Computed values

compound; space group; method; atomic volume [Å³/atom]; lab value
KAsSe2; Cc; PBE+D3; 29.9; KAsSe2 (P1): volume 30.79 Å³/atom (diffraction)
γ-CuI; F-43m; r2SCAN; 27.3; volume 29.08 Å³/atom (diffraction)
CaTaO2N; Pmc21; r²SCANh; 12.2; -
hP12-WB2; P63/mmc; revTPSS; 9.0; volume 8.91 Å³/atom (diffraction)
2-MnP4; -; r2SCAN; 14.6; volume 14.61 Å³/atom (diffraction)
gamma′-Fe4N; Pm-3m; vdW-DF-cx; 10.4; Fe4N (P-43m): volume 10.89 Å³/atom (diffraction)
NH6AsO4; #122; rVV10; 9.4; volume 9.53 Å³/atom (diffraction)
KEuSiS4; #4; PBE; 26.6; volume 24.64 Å³/atom (170 K, diffraction)
rhombohedral Cs4PbBr6; -; r²SCAN+rVV10; 41.8; volume 42.74 Å³/atom (293 K, diffraction)
Heusler Rh2CuSn; #225; optB86b-vdW; 14.7; volume 14.51 Å³/atom (diffraction)
enargite-type Cu3PS4; -; revPBE+D3; 16.5; volume 17.52 Å³/atom (diffraction)
LiClO4; #62; r²SCAN+D3; 11.5; volume 12.05 Å³/atom (diffraction)